black phosphorus (P) (Cmce): theory against experiment

### Young's modulus
| source | value | notes |
|---|---|---|
| r2SCAN | 44 GPa | calculated |
| expt. | 46 GPa | black phosphorus, suspended few-layer flakes 4-30 nm thick, in high vacuum, AFM nanoindentation |

### Volume
| source | value | notes |
|---|---|---|
| PBE | 21.34 Å³/atom | calculated |
| r2SCAN | 20.7 Å³/atom | calculated |
| expt. | 19.03 Å³/atom | 293 K, diffraction |

### Bulk modulus
| source | value | notes |
|---|---|---|
| r2SCAN | 29 GPa | calculated |
| expt. | 30.4 GPa | black, 298 K, isothermal |
| expt. | 29.8 GPa | A17 orthorhombic, 300 K, high-pressure powder XRD in diamond anvil cell |
| expt. | 30 GPa | black |